Simulation summary

Hf3P(010) (Cmcm, no. 63), 5.1 Å thick / r2SCAN meta-GGA / mean distance to the nearest neighbour: 2.661 Å / distance between the film's outermost nuclei: 3.633 Å / shortest distance between two atoms: 2.620 Å
BaCaCdAs2 (Cmc21) / HSE06 hybrid DFT / theoretical band gap: 1.35 eV
Ba4As2ClI (P2/m, no. 10), substitutional Se on the Cl site, substitution level 1/4 / r2SCAN+rVV10 / theoretical widest gap near the Fermi level: 1.052 eV / theoretical gap between filled and empty levels: 0.130 eV
La2PdAgGe2 (P-6m2), (11-20) surface, 8.8 Å film / r2SCAN+D3(BJ)+SOC (remark: doubtful: it includes the strain energy of another functional's geometry) / surface energy: 1.43 J/m²
HfMoGe (P31m, no. 157) / DFT (PBEsol) / density of states within about 0.4 eV of the Fermi level: 0.872 states/eV per atom
ZrNiGe(100) (Pnma, no. 62), 13.0 Å thick / HSE06 hybrid DFT / work function: 4.45 eV
ZrCu2Zn (Fm-3m, no. 225), neutral Zr on the Zn site, supercell of 32 atoms / DFT-LDA / density of states within about 0.4 eV of the Fermi level: 0.515 states/eV per atom
NiAl2B2 (P4/mbm) / HSE06 hybrid DFT / theoretical band gap: 0.00 eV
Y2Ni4GeAs3 (P-4m2, no. 115) / SG4 / density of states within about 0.4 eV of the Fermi level: 0.497 states/eV per atom
CaZrO3 (Cmcm, no. 63) / r2SCAN meta-GGA / volume: 12.6 Å³ per atom [experiment: CaZrO3 (Pm-3m): volume 12.99 Å³/atom (diffraction)]
La3Co3Bi (P63/m, no. 176) / DFT (PBEsol) / energy of formation: -0.29 eV per atom
Li2SnO3 (Cmc21, no. 36) / HSE06 hybrid DFT / theoretical band gap: 3.74 eV
Mg2Cd2Zn3O7 (R3m, no. 160) / DD-RSH-CAM / theoretical widest gap near the Fermi level: 2.919 eV / theoretical gap between filled and empty levels: 2.919 eV
CsUZrTe5 (Pmma, no. 51), neutral vacancy on the Zr sublattice, supercell of 32 atoms / r2SCAN meta-GGA / density of states within about 0.4 eV of the Fermi level: 0.508 states/eV per atom / spin polarisation near the Fermi level: 44.91 % / net spin moment of the cell: 7.271 μB / largest spin moment on one atom: 2.181 μB
Fr4AuCl3 (Cmmm), neutral Fr interstitial, 32-atom cell / rVV10 (remark: doubtful) / net spin moment of the cell: 0.006 μB / largest spin moment on one atom: 0.000 μB
V3Mo5N8 (P2/m, no. 10), neutral vanadium on the Mo site (site 1 of 4), 32-atom supercell, referenced to the pure elements / MS-PBEl (remark: doubtful: it includes the strain energy of another functional's geometry) / defect formation energy: -1.67 eV